Task: estimate the Boltzmann equation in r²SCAN result for BaNd2BeO5 (I4/mcm) (temperature: 300).
Answer: mean lattice thermal conductivity at 300 K by the Boltzmann equation in r2SCAN 5.45 W/(m K), lattice thermal conductivity in r2SCAN at 300 K in the worst direction 5.20 W/(m K), ratio of the best direction's lattice thermal conductivity to the worst's at 300 K by the Boltzmann equation in r2SCAN 1.16, mean width of the phonons, as a share of their frequency, at 300 K by the Boltzmann equation in r2SCAN 1.98 % and share of the lattice thermal conductivity that is tunnelling between modes at 300 K by the Boltzmann equation in r2SCAN 7.82 %

Task: estimate the Boltzmann equation in r²SCAN result for tetragonal Sn$_{2}$GeO$_{6}$ (P4$_{2}$/mnm) (temperature: 300).
Answer: mean lattice thermal conductivity at 300 K by the Boltzmann equation in r2SCAN 28.60 W/(m K), lattice thermal conductivity in r2SCAN at 300 K in the worst direction 26.9 W/(m K), ratio of the best direction's lattice thermal conductivity to the worst's at 300 K by the Boltzmann equation in r2SCAN 1.19, mean width of the phonons, as a share of their frequency, at 300 K by the Boltzmann equation in r2SCAN 0.92 % and share of the lattice thermal conductivity that is tunnelling between modes at 300 K by the Boltzmann equation in r2SCAN 1.55 %

Task: estimate the Boltzmann equation in r²SCAN result for hexagonal NiRaO$_{3}$ (P6$_{3}$/mmc) (temperature: 300).
Answer: mean lattice thermal conductivity at 300 K by the Boltzmann equation in r2SCAN 21.84 W/(m K), lattice thermal conductivity in r2SCAN at 300 K in the worst direction 3.37 W/(m K), ratio of the lattice thermal conductivity in r2SCAN at 300 K in the best direction to that in the worst 17.4, mean width of the phonons, as a share of their frequency, in r2SCAN at 300 K 1.2 % and share of the lattice thermal conductivity that is tunnelling between modes at 300 K by the Boltzmann equation in r2SCAN 0.81 %

Q: What does Boltzmann equation in r²SCAN+rVV10 give for AcAs (Fm-3m) (temperature: 300)?
A: The mean lattice thermal conductivity at 300 K by the Boltzmann equation in r2SCAN is 11.44 W/(m K), the lattice thermal conductivity in its worst direction at 300 K by the Boltzmann equation in r2SCAN is 11.44 W/(m K), the ratio of the best direction's lattice thermal conductivity to the worst's at 300 K by the Boltzmann equation in r2SCAN is 1.00, the mean width of the phonons, as a share of their frequency, at 300 K by the Boltzmann equation in r2SCAN is 0.70 % and the share of the lattice thermal conductivity that is tunnelling between modes at 300 K by the Boltzmann equation in r2SCAN is 0.00 %.

Q: What does Boltzmann equation in r²SCAN give for orthorhombic potassium cuprate(III) (Pmmm) (temperature: 300)?
A: The mean lattice thermal conductivity at 300 K by the Boltzmann equation in r2SCAN is 13.52 W/(m K), the lattice thermal conductivity in r2SCAN at 300 K in the worst direction is 3.56 W/(m K), the ratio of the lattice thermal conductivity in r2SCAN at 300 K in the best direction to that in the worst is 9, the mean width of the phonons, as a share of their frequency, in r2SCAN at 300 K is 2.2 % and the share of the lattice thermal conductivity that is tunnelling between modes at 300 K by the Boltzmann equation in r2SCAN is 1.78 %.

Q: What does Boltzmann equation in r²SCAN give for ZnGa2SiN4 (I-42m) (temperature: 300, grain: 20)?
A: The mean lattice thermal conductivity at 300 K by the Boltzmann equation in r2SCAN is 73.92 W/(m K), the lattice thermal conductivity in its worst direction at 300 K by the Boltzmann equation in r2SCAN is 73.66 W/(m K), the ratio of the best direction's lattice thermal conductivity to the worst's at 300 K by the Boltzmann equation in r2SCAN is 1.01, the mean width of the phonons, as a share of their frequency, at 300 K by the Boltzmann equation in r2SCAN is 0.49 %, the share of the lattice thermal conductivity that is tunnelling between modes at 300 K by the Boltzmann equation in r2SCAN is 0.19 % and the mean lattice thermal conductivity in r2SCAN at 300 K in grains of 20 nm is 8 W/(m K).

Q: What does Boltzmann equation in r²SCAN give for tetragonal AuBeAgSiTe$_{4}$ (I$\bar{4}$) (temperature: 300)?
A: The mean lattice thermal conductivity at 300 K by the Boltzmann equation in r2SCAN is 0.53 W/(m K), the lattice thermal conductivity in its worst direction at 300 K by the Boltzmann equation in r2SCAN is 0.40 W/(m K), the ratio of the best direction's lattice thermal conductivity to the worst's at 300 K by the Boltzmann equation in r2SCAN is 1.50, the mean width of the phonons, as a share of their frequency, at 300 K by the Boltzmann equation in r2SCAN is 6.55 % and the share of the lattice thermal conductivity that is tunnelling between modes at 300 K by the Boltzmann equation in r2SCAN is 21.54 %.

Task: estimate the Boltzmann equation in r²SCAN result for monoclinic Mn$_{2}$Zn$_{2}$GeO$_{8}$ (C2/m) (temperature: 300) (remark: without scattering by spins).
Answer: mean lattice thermal conductivity at 300 K by the Boltzmann equation in r2SCAN 12.67 W/(m K), lattice thermal conductivity in r2SCAN at 300 K in the worst direction 10.04 W/(m K) and ratio of the lattice thermal conductivity in r2SCAN at 300 K in the best direction to that in the worst 1.6

Q: What does Boltzmann equation in r²SCAN give for Al4Ti3O12 (C2/m) (temperature: 300)?
A: The mean lattice thermal conductivity at 300 K by the Boltzmann equation in r2SCAN is 8.14 W/(m K), the lattice thermal conductivity in r2SCAN at 300 K in the worst direction is 4.10 W/(m K), the ratio of the best direction's lattice thermal conductivity to the worst's at 300 K by the Boltzmann equation in r2SCAN is 3.49, the mean width of the phonons, as a share of their frequency, at 300 K by the Boltzmann equation in r2SCAN is 3.39 % and the share of the lattice thermal conductivity that is tunnelling between modes at 300 K by the Boltzmann equation in r2SCAN is 11.53 %.

Q: What does Boltzmann equation in r²SCAN give for Sr2Sn (Pnma) (temperature: 300)?
A: The mean lattice thermal conductivity at 300 K by the Boltzmann equation in r2SCAN is 1.05 W/(m K), the lattice thermal conductivity in its worst direction at 300 K by the Boltzmann equation in r2SCAN is 1.01 W/(m K), the ratio of the best direction's lattice thermal conductivity to the worst's at 300 K by the Boltzmann equation in r2SCAN is 1.07, the mean width of the phonons, as a share of their frequency, at 300 K by the Boltzmann equation in r2SCAN is 2.06 % and the share of the lattice thermal conductivity that is tunnelling between modes at 300 K by the Boltzmann equation in r2SCAN is 11.92 %.

Task: estimate the Boltzmann equation in r²SCAN result for HfZrO4 (Cmmm) (temperature: 300, grain: 20).
Answer: mean lattice thermal conductivity at 300 K by the Boltzmann equation in r2SCAN 19.86 W/(m K), lattice thermal conductivity in its worst direction at 300 K by the Boltzmann equation in r2SCAN 15.19 W/(m K), ratio of the best direction's lattice thermal conductivity to the worst's at 300 K by the Boltzmann equation in r2SCAN 1.81, mean width of the phonons, as a share of their frequency, at 300 K by the Boltzmann equation in r2SCAN 1.70 %, share of the lattice thermal conductivity that is tunnelling between modes at 300 K by the Boltzmann equation in r2SCAN 1.00 % and mean lattice thermal conductivity in r2SCAN at 300 K in grains of 20 nm 7.7 W/(m K)

Task: estimate the Boltzmann equation in r²SCAN result for tetragonal Al$_{3}$Ga$_{2}$La$_{3}$O$_{12}$ (I4$_{1}$/acd) (temperature: 300).
Answer: mean lattice thermal conductivity at 300 K by the Boltzmann equation in r2SCAN 7.45 W/(m K), lattice thermal conductivity in r2SCAN at 300 K in the worst direction 7.30 W/(m K), ratio of the best direction's lattice thermal conductivity to the worst's at 300 K by the Boltzmann equation in r2SCAN 1.07, mean width of the phonons, as a share of their frequency, at 300 K by the Boltzmann equation in r2SCAN 1.53 % and share of the lattice thermal conductivity that is tunnelling between modes at 300 K by the Boltzmann equation in r2SCAN 9.52 %

Task: estimate the Boltzmann equation in r²SCAN result for triclinic Ga$_{2}$SiO$_{5}$ (P$\bar{1}$) (temperature: 300).
Answer: mean lattice thermal conductivity at 300 K by the Boltzmann equation in r2SCAN 8.02 W/(m K), lattice thermal conductivity in r2SCAN at 300 K in the worst direction 6.90 W/(m K), ratio of the best direction's lattice thermal conductivity to the worst's at 300 K by the Boltzmann equation in r2SCAN 1.36, mean width of the phonons, as a share of their frequency, at 300 K by the Boltzmann equation in r2SCAN 1.70 % and share of the lattice thermal conductivity that is tunnelling between modes at 300 K by the Boltzmann equation in r2SCAN 7.73 %

Q: What does Boltzmann equation in r²SCAN give for ZnBeS2 (P-4m2) (temperature: 300, grain: 20)?
A: The mean lattice thermal conductivity at 300 K by the Boltzmann equation in r2SCAN is 27.65 W/(m K), the lattice thermal conductivity in its worst direction at 300 K by the Boltzmann equation in r2SCAN is 20.79 W/(m K), the ratio of the best direction's lattice thermal conductivity to the worst's at 300 K by the Boltzmann equation in r2SCAN is 1.49, the mean width of the phonons, as a share of their frequency, at 300 K by the Boltzmann equation in r2SCAN is 0.61 %, the share of the lattice thermal conductivity that is tunnelling between modes at 300 K by the Boltzmann equation in r2SCAN is 0.26 % and the mean lattice thermal conductivity in r2SCAN at 300 K in grains of 20 nm is 6.3 W/(m K).

Task: estimate the Boltzmann equation in r²SCAN+rVV10 result for tetragonal Hg$_{2}$SiTe$_{4}$ (I$\bar{4}$) (temperature: 300).
Answer: mean lattice thermal conductivity at 300 K by the Boltzmann equation in r2SCAN 1.17 W/(m K), lattice thermal conductivity in its worst direction at 300 K by the Boltzmann equation in r2SCAN 0.87 W/(m K), ratio of the best direction's lattice thermal conductivity to the worst's at 300 K by the Boltzmann equation in r2SCAN 1.52, mean width of the phonons, as a share of their frequency, at 300 K by the Boltzmann equation in r2SCAN 3.19 % and share of the lattice thermal conductivity that is tunnelling between modes at 300 K by the Boltzmann equation in r2SCAN 4.97 %

Q: What does Boltzmann equation in r²SCAN+rVV10 give for rhombohedral Cd$_{3}$Hg$_{3}$TlGeSb$_{3}$Se$_{12}$ (R3) (temperature: 300)?
A: The mean lattice thermal conductivity at 300 K by the Boltzmann equation in r2SCAN is 0.22 W/(m K), the lattice thermal conductivity in its worst direction at 300 K by the Boltzmann equation in r2SCAN is 0.20 W/(m K), the ratio of the best direction's lattice thermal conductivity to the worst's at 300 K by the Boltzmann equation in r2SCAN is 1.30, the mean width of the phonons, as a share of their frequency, in r2SCAN with dispersion forces at 300 K is 6.4 % and the share of the lattice thermal conductivity that is tunnelling between modes in r2SCAN with dispersion forces at 300 K is 64 %.

Q: What does Boltzmann equation in r²SCAN give for tetragonal In$_{2}$AgLiTe$_{4}$ (I$\bar{4}$) (temperature: 300)?
A: The mean lattice thermal conductivity at 300 K by the Boltzmann equation in r2SCAN is 2.51 W/(m K), the lattice thermal conductivity in its worst direction at 300 K by the Boltzmann equation in r2SCAN is 2.50 W/(m K), the ratio of the best direction's lattice thermal conductivity to the worst's at 300 K by the Boltzmann equation in r2SCAN is 1.02, the mean width of the phonons, as a share of their frequency, in r2SCAN at 300 K is 2.2 % and the share of the lattice thermal conductivity that is tunnelling between modes at 300 K by the Boltzmann equation in r2SCAN is 2.03 %.

Q: What does Boltzmann equation in r²SCAN give for triclinic AlMg$_{2}$F$_{7}$ (P$\bar{1}$) (temperature: 300, grain: 20)?
A: The mean lattice thermal conductivity at 300 K by the Boltzmann equation in r2SCAN is 6.73 W/(m K), the lattice thermal conductivity in its worst direction at 300 K by the Boltzmann equation in r2SCAN is 5.16 W/(m K), the ratio of the best direction's lattice thermal conductivity to the worst's at 300 K by the Boltzmann equation in r2SCAN is 1.54, the mean width of the phonons, as a share of their frequency, at 300 K by the Boltzmann equation in r2SCAN is 1.81 %, the share of the lattice thermal conductivity that is tunnelling between modes at 300 K by the Boltzmann equation in r2SCAN is 9.96 % and the mean lattice thermal conductivity in r2SCAN at 300 K in grains of 20 nm is 3.4 W/(m K).

Task: estimate the Boltzmann equation in r²SCAN result for cubic zinc oxide (F$\bar{4}$3m) (temperature: 300, grain: 20).
Answer: mean lattice thermal conductivity at 300 K by the Boltzmann equation in r2SCAN 53.01 W/(m K), lattice thermal conductivity in its worst direction at 300 K by the Boltzmann equation in r2SCAN 53.01 W/(m K), ratio of the best direction's lattice thermal conductivity to the worst's at 300 K by the Boltzmann equation in r2SCAN 1.00, mean width of the phonons, as a share of their frequency, at 300 K by the Boltzmann equation in r2SCAN 0.71 %, share of the lattice thermal conductivity that is tunnelling between modes at 300 K by the Boltzmann equation in r2SCAN 0.50 % and mean lattice thermal conductivity in r2SCAN at 300 K in grains of 20 nm 11.7 W/(m K)
Measurements on ZnO (P63mc) find a thermal conductivity of 54 W/(m K) (300 K, handbook value).

Task: estimate the Boltzmann equation in r²SCAN result for monoclinic TiPt$_{5}$Mg$_{3}$Sr$_{3}$O$_{18}$ (C2) (temperature: 300).
Answer: mean lattice thermal conductivity at 300 K by the Boltzmann equation in r2SCAN 7.79 W/(m K), lattice thermal conductivity in r2SCAN at 300 K in the worst direction 2.80 W/(m K), ratio of the lattice thermal conductivity in r2SCAN at 300 K in the best direction to that in the worst 3.8 and mean width of the phonons, as a share of their frequency, in r2SCAN at 300 K 1.3 %

Task: estimate the Boltzmann equation in r²SCAN+rVV10 result for tetragonal Ga$_{2}$MgGeN$_{4}$ (I$\bar{4}$2m) (temperature: 300).
Answer: mean lattice thermal conductivity at 300 K by the Boltzmann equation in r2SCAN 94.09 W/(m K), lattice thermal conductivity in r2SCAN with dispersion forces at 300 K in the worst direction 93.6 W/(m K), ratio of the best direction's lattice thermal conductivity to the worst's at 300 K by the Boltzmann equation in r2SCAN 1.01, mean width of the phonons, as a share of their frequency, at 300 K by the Boltzmann equation in r2SCAN 0.40 % and share of the lattice thermal conductivity that is tunnelling between modes at 300 K by the Boltzmann equation in r2SCAN 0.11 %

Q: What does Boltzmann equation in r²SCAN give for triclinic Nb$_{6}$MgO$_{16}$ (P$\bar{1}$) (temperature: 300)?
A: The mean lattice thermal conductivity at 300 K by the Boltzmann equation in r2SCAN is 3.06 W/(m K), the lattice thermal conductivity in its worst direction at 300 K by the Boltzmann equation in r2SCAN is 2.14 W/(m K), the ratio of the best direction's lattice thermal conductivity to the worst's at 300 K by the Boltzmann equation in r2SCAN is 1.85, the mean width of the phonons, as a share of their frequency, at 300 K by the Boltzmann equation in r2SCAN is 4.50 % and the share of the lattice thermal conductivity that is tunnelling between modes at 300 K by the Boltzmann equation in r2SCAN is 28.76 %.

Q: What does Boltzmann equation in r²SCAN+D4 give for Lu2GeI2 (R-3m) (temperature: 300)?
A: The mean lattice thermal conductivity at 300 K by the Boltzmann equation in r2SCAN is 4.85 W/(m K), the lattice thermal conductivity in its worst direction at 300 K by the Boltzmann equation in r2SCAN is 0.59 W/(m K), the ratio of the best direction's lattice thermal conductivity to the worst's at 300 K by the Boltzmann equation in r2SCAN is 11.88, the mean width of the phonons, as a share of their frequency, at 300 K by the Boltzmann equation in r2SCAN is 0.77 % and the share of the lattice thermal conductivity that is tunnelling between modes at 300 K by the Boltzmann equation in r2SCAN is 0.84 %.

Q: What does Boltzmann equation in r²SCAN give for monoclinic GaZn$_{2}$HgCu$_{3}$SiTe$_{8}$ (P2)?
A: The mean lattice thermal conductivity at 300 K by the Boltzmann equation in r2SCAN is 2.55 W/(m K), the lattice thermal conductivity in its worst direction at 300 K by the Boltzmann equation in r2SCAN is 2.07 W/(m K), the ratio of the best direction's lattice thermal conductivity to the worst's at 300 K by the Boltzmann equation in r2SCAN is 1.37, the mean width of the phonons, as a share of their frequency, at 300 K by the Boltzmann equation in r2SCAN is 1.73 % and the share of the lattice thermal conductivity that is tunnelling between modes at 300 K by the Boltzmann equation in r2SCAN is 4.39 %.

Task: estimate the Boltzmann equation in r²SCAN result for orthorhombic Nb$_{2}$SrSe$_{4}$ (Pbcm) (temperature: 300).
Answer: mean lattice thermal conductivity at 300 K by the Boltzmann equation in r2SCAN 4.77 W/(m K), lattice thermal conductivity in its worst direction at 300 K by the Boltzmann equation in r2SCAN 2.27 W/(m K), ratio of the best direction's lattice thermal conductivity to the worst's at 300 K by the Boltzmann equation in r2SCAN 2.76, mean width of the phonons, as a share of their frequency, at 300 K by the Boltzmann equation in r2SCAN 0.80 % and share of the lattice thermal conductivity that is tunnelling between modes at 300 K by the Boltzmann equation in r2SCAN 3.00 %

Task: estimate the Boltzmann equation in r²SCAN result for rhombohedral Sc$_{2}$Zn$_{4}$AgNaO$_{8}$ (R$\bar{3}$m) (temperature: 300).
Answer: mean lattice thermal conductivity at 300 K by the Boltzmann equation in r2SCAN 12.90 W/(m K), lattice thermal conductivity in r2SCAN at 300 K in the worst direction 5.42 W/(m K), ratio of the lattice thermal conductivity in r2SCAN at 300 K in the best direction to that in the worst 3.1, mean width of the phonons, as a share of their frequency, in r2SCAN at 300 K 1.8 % and share of the lattice thermal conductivity that is tunnelling between modes at 300 K by the Boltzmann equation in r2SCAN 2.32 %

Q: What does Boltzmann equation in r²SCAN give for RhTiSbO6 (P42nm) (temperature: 300)?
A: The mean lattice thermal conductivity at 300 K by the Boltzmann equation in r2SCAN is 20.43 W/(m K), the lattice thermal conductivity in its worst direction at 300 K by the Boltzmann equation in r2SCAN is 19.90 W/(m K), the ratio of the best direction's lattice thermal conductivity to the worst's at 300 K by the Boltzmann equation in r2SCAN is 1.08, the mean width of the phonons, as a share of their frequency, at 300 K by the Boltzmann equation in r2SCAN is 0.97 % and the share of the lattice thermal conductivity that is tunnelling between modes at 300 K by the Boltzmann equation in r2SCAN is 2.03 %.

Q: What does Boltzmann equation in r²SCAN give for rhombohedral ZnBPO (R3m) (temperature: 300, grain: 20)?
A: The mean lattice thermal conductivity at 300 K by the Boltzmann equation in r2SCAN is 28.70 W/(m K), the lattice thermal conductivity in its worst direction at 300 K by the Boltzmann equation in r2SCAN is 26.65 W/(m K), the ratio of the best direction's lattice thermal conductivity to the worst's at 300 K by the Boltzmann equation in r2SCAN is 1.12, the mean width of the phonons, as a share of their frequency, at 300 K by the Boltzmann equation in r2SCAN is 1.06 %, the share of the lattice thermal conductivity that is tunnelling between modes at 300 K by the Boltzmann equation in r2SCAN is 0.57 % and the mean lattice thermal conductivity in r2SCAN at 300 K in grains of 20 nm is 7.4 W/(m K).

Task: estimate the Boltzmann equation in r²SCAN+rVV10 result for orthorhombic Cd$_{5}$LiAs$_{3}$Se (Ibca) (temperature: 300).
Answer: mean lattice thermal conductivity at 300 K by the Boltzmann equation in r2SCAN 0.49 W/(m K), lattice thermal conductivity in its worst direction at 300 K by the Boltzmann equation in r2SCAN 0.42 W/(m K), ratio of the best direction's lattice thermal conductivity to the worst's at 300 K by the Boltzmann equation in r2SCAN 1.34, mean width of the phonons, as a share of their frequency, in r2SCAN with dispersion forces at 300 K 6.4 % and share of the lattice thermal conductivity that is tunnelling between modes in r2SCAN with dispersion forces at 300 K 48 %

Q: What does Boltzmann equation in r²SCAN give for Al2SnO5 (Cm) (temperature: 300, grain: 20)?
A: The mean lattice thermal conductivity at 300 K by the Boltzmann equation in r2SCAN is 23.65 W/(m K), the lattice thermal conductivity in its worst direction at 300 K by the Boltzmann equation in r2SCAN is 12.01 W/(m K), the ratio of the best direction's lattice thermal conductivity to the worst's at 300 K by the Boltzmann equation in r2SCAN is 3.23, the mean width of the phonons, as a share of their frequency, at 300 K by the Boltzmann equation in r2SCAN is 0.96 %, the share of the lattice thermal conductivity that is tunnelling between modes at 300 K by the Boltzmann equation in r2SCAN is 0.94 % and the mean lattice thermal conductivity in r2SCAN at 300 K in grains of 20 nm is 7.7 W/(m K).

Q: What does Boltzmann equation in r²SCAN give for zircon-type NbBO$_{4}$ (temperature: 300)?
A: The mean lattice thermal conductivity at 300 K by the Boltzmann equation in r2SCAN is 38.44 W/(m K), the lattice thermal conductivity in its worst direction at 300 K by the Boltzmann equation in r2SCAN is 34.56 W/(m K), the ratio of the best direction's lattice thermal conductivity to the worst's at 300 K by the Boltzmann equation in r2SCAN is 1.34, the mean width of the phonons, as a share of their frequency, at 300 K by the Boltzmann equation in r2SCAN is 0.65 % and the share of the lattice thermal conductivity that is tunnelling between modes at 300 K by the Boltzmann equation in r2SCAN is 1.22 %.

Task: estimate the Boltzmann equation in r²SCAN result for TiGe3O8 (Pmmm) (temperature: 300).
Answer: mean lattice thermal conductivity at 300 K by the Boltzmann equation in r2SCAN 26.17 W/(m K), lattice thermal conductivity in r2SCAN at 300 K in the worst direction 18.6 W/(m K), ratio of the best direction's lattice thermal conductivity to the worst's at 300 K by the Boltzmann equation in r2SCAN 2.07, mean width of the phonons, as a share of their frequency, at 300 K by the Boltzmann equation in r2SCAN 1.40 % and share of the lattice thermal conductivity that is tunnelling between modes at 300 K by the Boltzmann equation in r2SCAN 2.00 %